Simulation summary

Bi2Te3 (R3m); HSE06+D3; calculated band gap: 0.5 eV; vs measured: Bi2Te3 (rhombohedral, R-3m): band gap 0.14 eV
beta-arsenic telluride (R-3m, rhombohedral); HSE06; calculated band gap: 0.6 eV; vs measured: As2Te3 (alpha, monoclinic, C2/m): band gap 0.46 eV
monoclinic GeAsSe (C2/m, monoclinic); r2SCAN+D4; calculated band gap: 1.1 eV
tetragonal Si₂O(PO₄)₂ (I4/m, tetragonal); HSE06; calculated band gap: 7.5 eV
LiBaLuF6 (P312); HSE06; calculated band gap: 8.8 eV
monoclinic Li₂PoO₃ (C2/c, monoclinic); r²SCAN; calculated band gap: 2.1 eV
Rb2ZnO2 (I4/mmm); HSE06; calculated band gap: 3.5 eV
cubic double perovskite Cs₂BiAuBr₆; HSE06; calculated band gap: 0.8 eV
CaPb2Br6 (P-62m); r2SCAN+rVV10; calculated band gap: 2.8 eV
rhombohedral Zr₄HCl₄ (R3m, rhombohedral); r2SCAN+rVV10; calculated band gap: 0.0 eV
LuBe2Si2 (I4/mmm); r²SCAN; calculated band gap: 0.0 eV
monoclinic Sc₃Ga₅O₁₂ (P2₁, monoclinic); an optimally tuned hybrid with spin-orbit coupling; calculated band gap: 6.1 eV
rhombohedral NaZn₂InS₄ (R-3m, rhombohedral); r²SCAN; calculated band gap: 2.6 eV
BaGaH5 (P21212); HSE06; calculated band gap: 3.0 eV
Li7N2H (P-6m2); r²SCAN; calculated band gap: 1.8 eV
orthorhombic K₃PO₂S₂ (Cmc2₁, orthorhombic); HSE06; calculated band gap: 3.9 eV